Simulation summary

With DFT (PBEsol), we obtain for Ag1 Na2 S6 Tl3 (C2/m) (+2.25% biaxial strain in the (001) plane, other dimensions held) (remark: doubtful: the gap is so narrow that the bands may be crossed or inverted) a calculated smallest direct gap of 0.363 eV.
With hybrid DFT (HSE06), we obtain for Al1 La1 O3 (P2$_{1}$/m) a formation energy of -3.4 eV/atom. Measurements on Al1 La1 O3 (perovskite, R-3c) find a formation enthalpy of -1801.6 kJ/mol (298 K).
Calculations on Mo4 Sn1 V1 (Cmmm) (at 1.5 GPa) with DFT (r2SCAN) yield a longest distance from Mo to its first shell of neighbours of 3.270 Å and a change in volume of -0.656 %.
Calculations on Cd2 Sn2 Sr1 (P2$_{1}$/m) with hybrid DFT (HSE06) yield a volume of 28 Å³/atom.
With MACE-MPA-0 (machine-learned potential), we obtain for N2 O1 Ta1 Y1 (P3$_{2}$21) (remark: without LO-TO splitting) a highest zone-center phonon frequency of 840 cm-1.
With DFT (PBEsol), we obtain for As1 Ca1 H1 Mn1 (P4/nmm) a volume of 15 Å³/atom.
Calculations on Cu1 Pd2 Sn1 (P4/mmm) (at 6 GPa) with DFT (r2SCAN) yield a change in volume of -3.425 %.
Calculations on CdZn3Se4 (P-4m2) with hybrid DFT (HSE06) yield a calculated band gap of 2.0 eV. As measured, CdZn3Se4 (alloy, F-43m) has a band gap of 2.46 eV (film, 15 K, photoluminescence).
Calculations on NbAgCu4 (F-43m) with BLYP yield a formation energy of 0.1 eV/atom.
With DFT (PBEsol), we obtain for Li3 O4 Ta1 (Pm) an energy relative to the Pmn21 order of 165.2 meV/atom.
Calculations on VTl2F4 (I4/mmm) (-3% biaxial strain in the (110) plane, other dimensions held) with PBEsol+DMFT yield a largest lasting moment of a d shell in the paramagnet of 2.956 μB and a largest instantaneous moment of a d shell of 2.998 μB.
Calculations on KTlCl4 (I41/a) (+4.5% biaxial strain in the (100) plane, other dimensions held) with GW (G0W0 from PBE) yield a calculated smallest direct gap of 5.079 eV.